Calculated properties

In the lab, Al0.5In0.5P (alloy, F-43m) shows a smallest direct gap of 2.69 eV (film, 5 K). When CuPt-type AlInP2 is calculated with HSE03, the calculated largest Eg near the Fermi energy is 1.872 eV and the calculated energy gap between occupied and unoccupied states is 1.872 eV.